Calculated properties

formula, space group, case, theory, remark, result, measured
GaGeSbSe4, "I-4m2, no. 119", -, revPBE, doubtful: it includes the strain energy of another functional's geometry, E_form -0.11 eV per atom, -
RbAgF3, "Pm-3m, no. 221", relaxed from I4/mcm, PBE+D3(BJ), doubtful: it includes the strain energy of another functional's geometry, energy relative to the Pm-3m phase -0.58 meV per atom, -
CdIn2Se4, "Fd-3m, no. 227", in the CdIn2S4 lattice, GGA-PBE, -, harmonic mean of the directional hole effective masses 0.677 m_e, -
Te, Pm-3m, -, DFT-LDA, -, "near-Fermi-level density of states (DOS, window half-width ≈ 0.2 eV) 0.543 states/eV per atom; ⟨v_F⟩ 16.17 10⁵ m/s", -
PtCu2, "I4/mmm, no. 139", -, r²SCAN, doubtful: it includes the strain energy of another functional's geometry, E_form -0.13 eV per atom, -
SiO2, "P6422, no. 181", -, GGA-PBEsol, doubtful, harmonic mean of the directional hole effective masses 2.971 m_e, -
Si3N2O3, "Cmc21, no. 36", -, GGA-PBEsol, -, calculated density 3.669 g/cm3; mean nearest-neighbor separation 1.744 Å; lattice parameter a 3.329 Å; b lattice parameter 9.156 Å; c 9.519 Å; average distance from the Si site to the atoms in its nearest-neighbour shell 1.816 Å, -
beta-Si3N4, P63/m, -, PBE+D4, doubtful: it includes the strain energy of another functional's geometry, energy relative to the P31c phase -5.19 meV per atom, -
ordered In0.5Ga0.5Bi, "R3m, no. 160", -, GGA-PBEsol, -, total DOS at the Fermi energy 0.115 states/eV per atom, -
Ca2ZnBi2, Ibam, -, PBE+D3, -, E_form -0.65 eV per atom, -
Ga2InB3Sb6, "P3m1, no. 156", -, rev-vdW-DF2, -, calculated density 6.420 g/cm3; mean nearest-neighbor separation 2.433 Å; lattice parameter a 3.753 Å; c 21.57 Å; average distance from the Sb site to the atoms in its nearest-neighbour shell 2.727 Å, -
ceria (CeO2), Fm-3m, +2% uniaxial strain along [110], PET-OMat-S (machine-learned potential), -, minimum optical phonon frequency ω_min at the Γ point (imaginary modes negative) 248.3 1/cm, -
La2PtSi6, "Amm2, no. 38", -, GGA-PBE, -, "near-Fermi-level density of states (DOS, window half-width ≈ 0.2 eV) 0.365 states/eV per atom", -
B3 AlAs, -, biaxially strained by -1% in the (001) plane, GGA-PBE, -, harmonic mean of the directional hole effective masses 0.229 m_e; ΔE vs. the undeformed cell 1.640 meV per atom; average in-plane stress (σ_xx + σ_yy)/2 (tensile > 0) -1.101 GPa, -
NiAs-type CrTe, "P63/mmc, no. 194", ferromagnetically ordered, HSE, -, highest spin moment of any atom 3.973 μ_B, "CrTe (NiAs type, P63/mmc): ordered moment = 2.45 μB (for Cr)"
ordered CdS0.5Se0.5, "P3m1, no. 156", -, PBE+D3(BJ), -, average electron effective mass 0.10 m_e, -
wurtzite CdTe, "P63mc, no. 186", -, PBE+D3, -, V/N 34.9 A^3/atom, CdTe (F-43m): volume = 34.01 Å³/atom (diffraction)
HfTiGe2Si2, "C2, no. 5", -, rSCAN, -, "near-Fermi-level density of states (DOS, window half-width ≈ 0.2 eV) 0.328 states/eV per atom", -
zinc-blende CdS, "F-43m, no. 216", -, RPBE, -, average electron effective mass 0.14 m_e, CdS (P63mc): electron mass = 0.2 m_e (300 K)
LaCo9Zn2, "R-3m, no. 166", -, GGA-PBE, -, E_form 0.04 eV per atom, -
Mg3Sn2O5, "I4/mmm, no. 139", -, GGA-PBEsol, without LO-TO splitting, highest optical phonon frequency at Γ 602 1/cm, -
InSb, Immm, -, GGA-PBEsol, -, E_form -0.02 eV per atom, "InSb (F-43m): formation enthalpy = -30.5 kJ/mol, or -0.158 eV/atom (298.15 K)"
LiNbS2, "P-3m1, no. 164", -, SevenNet-0 (machine-learned potential), -, K_0 65 GPa, -
ordered SnSe0.5Te0.5, "R-3m, no. 166", in the Pb2SeTe lattice, PET-OMat-S (machine-learned potential), -, modulus of rigidity (Hill average) 17.41 GPa; VRH Young's modulus 44.07 GPa; C11 53.41 GPa; C12 15.75 GPa; C13 24.70 GPa; C33 44.96 GPa, -
SiSn, P63mc, -, r²SCAN, -, E_form 0.16 eV per atom, -
In2PSb, R3m, +1.5% uniaxial strain along [0001], GGA-PBEsol, -, "near-Fermi-level density of states (DOS, window half-width ≈ 0.2 eV) 0.051 states/eV per atom; ΔE vs. the undeformed cell 1.532 meV per atom; longitudinal stress in uniaxial tension (+) or compression (−) 1.284 GPa", -
GeSb2SeTe3, -, "free-standing 2D crystal, uniaxially strained by -1% along a shortest lattice vector", GGA-PBE, doubtful: the gap is so narrow that the bands may be inverted, average electron effective mass 0.10 m_e, -
ScTiTaO6, "P42nm, no. 102", -, GGA-PBE, -, calculated density 5.862 g/cm3; mean nearest-neighbor separation 1.991 Å; lattice parameter a 4.754 Å; c 9.268 Å; Sc-site bond length averaged over the 6 nearest neighbours 2.118 Å, -
ScSbSeTe2, -, free-standing 2D crystal, LAK, doubtful, VBM depth below vacuum 6.17 eV, -
Fe3Co4Pt, "Cmmm, no. 65", -, GGA-PBEsol, -, E_form -0.02 eV per atom, -
VNbSe4, Cmmm, +1% biaxial strain in the (001) plane, DFT-LDA, -, total magnetic moment per atom 0.00 Bohr magnetons per atom, -
ordered Cd0.5Zn0.5O, "R3m, no. 160", biaxially strained by +0.5% in the (0001) plane, GGA-PBEsol, -, ΔE vs. the undeformed cell 0.277 meV per atom; average in-plane stress (σ_xx + σ_yy)/2 (tensile > 0) 0.781 GPa, -